{"formula": "(0 1 0) ordered Al0.75In0.25N surface", "sg": "Cm", "case": "8.0 Å film", "xc": "vdW-DF-cx", "electron affinity [eV]": 3.76}
{"formula": "ordered MgZnSi0.5Ge0.5O4", "sg": "Imm2", "xc": "PBEsol", "volume per atom [Å^3/atom]": 10.0}
{"formula": "(0 1 0) SiO2 surface", "sg": "Pna2_1", "case": "14.2 Å film", "observed": "SiO2 (amorphous): electron affinity 0.9 eV (298 K)", "xc": "PBE", "electron affinity [eV]": 4.36}
{"formula": "(0 1 0) ordered Mg0.25Zn0.75O surface", "sg": "Amm2", "case": "7.9 Å film", "observed": "Mg0.25Zn0.75O (alloy, wurtzite, P63mc): band gap 3.8 eV (film, 300 K, optical absorption)", "xc": "WC", "remark": "doubtful: the gap is so narrow that the bands may be crossed or inverted", "theoretical VBM–CBM gap [eV]": 0.07}
{"formula": "Ti4AlC2As", "sg": "P-6m2", "case": "silicon at the aluminum position (Si_Al), 1 in 4", "xc": "PBEsol", "density of states within about 0.4 eV of the Fermi energy [states/eV per atom]": 0.468}
{"formula": "FeCo5", "sg": "P2/m", "case": "(001) surface, 18.1 Å film", "xc": "PBEsol", "average nearest-neighbor distance ⟨dNN⟩ [Å]": 2.432, "film thickness measured between the outermost atomic centers [Å]": 16.06, "shortest interatomic contact [Å]": 2.408}
{"formula": "ordered TiMo0.5W0.5Si4", "sg": "C222", "xc": "PBE", "ρ [g/cm3]": 5.969, "average nearest-neighbor distance ⟨dNN⟩ [Å]": 2.519, "unit cell dimension a [Å]": 8.295, "cell length b [Å]": 8.579, "unit-cell parameter c [Å]": 4.693, "mean nearest-neighbour (NN) distance of tungsten for a coordination number of 10 [Å]": 2.675}
{"formula": "Pt2Ni3", "case": "slab cut parallel to the (100) plane, about 8 Å thick ({211} on the underlying cubic axes), with Au for the outermost Pt", "xc": "optB88-vdW", "magnetization M [Bohr magnetons per atom]": 0.47}
{"formula": "(0 0 1) MgPt2Al surface", "sg": "P2_1", "case": "14.9 Å film", "xc": "r2SCAN", "remark": "doubtful", "density of states within about 0.2 eV of the Fermi energy [states/eV per atom]": 0.312}
{"formula": "CoRu", "case": "slab cut parallel to the (001) plane, about 12 Å thick, with Mn for the outermost Ru", "xc": "optB88-vdW", "magnetization M [Bohr magnetons per atom]": 0.73}
{"formula": "La3YO6", "sg": "P3m1", "case": "neutral Cu interstitial, 30-atom cell, from the pure elements", "xc": "PBE", "energy of formation [eV]": 4.01}
{"formula": "ReRuB4", "sg": "P-6m2", "case": "neutral boron vacancy defect (v_B) (site 1 of 2), 24-atom cell, from the pure elements", "xc": "r2SCAN", "energy of formation [eV]": 2.37}
{"formula": "(0 0 1) B1 RbCl surface", "case": "19.6 Å film", "xc": "PBE", "remark": "doubtful: it includes the strain energy of another functional's geometry", "surface formation energy [J/m²]": 0.09}
{"formula": "(1 0 0) Ga2NAs surface", "sg": "Pmn2_1", "case": "7.1 Å film", "xc": "PBEsol", "ionization potential [eV]": 5.28}
{"formula": "NbC", "case": "slab cut parallel to the (001) plane, about 11 Å thick, with Ta for the outermost Nb", "xc": "PBEsol", "density of states within about 0.2 eV of the Fermi energy [states/eV per atom]": 0.400}
{"formula": "Co10Ag3Pd", "sg": "Pm", "xc": "MACE-MPA-0 (machine-learned potential)", "bulk modulus B0 [GPa]": 157}